Calculated properties

crystal; symmetry; case; functional; remark; result; experiment
tetragonal VWMoMn; #131; -; r2SCAN-L; -; density of states within about 0.2 eV of the Fermi energy 0.419 states/eV per atom; -
monoclinic tungsten diarsenide (WAs2); #12; -; SCAN+rVV10; doubtful: it includes the strain energy of another functional's geometry; heat of formation 0.54 eV/atom; -
MnTe; F-43m; -; LDA; -; "density of states within about 0.2 eV of the Fermi energy 0.865 states/eV per atom; average Fermi velocity 2.893 10⁵ m/s; spin polarisation near the Fermi level -41.66 %; largest local spin magnetic moment μ_spin 3.946 Bohr magnetons; magnetocrystalline anisotropy per atom (positive favours an easy axis over an easy plane) 0.000 meV per atom; magnetocrystalline anisotropy constant K (K > 0 for an easy axis) 0.000 MJ/m³"; MnTe (P63/mmc): ordered moment = 4.62 μB (single crystal, for Mn, 2 K, single-crystal neutron diffraction)
monoclinic Nb6Si2BC; #12; in the unit cell of Zr6Si2BC; TM; -; calculated VBM–CBM gap 0.00 eV; -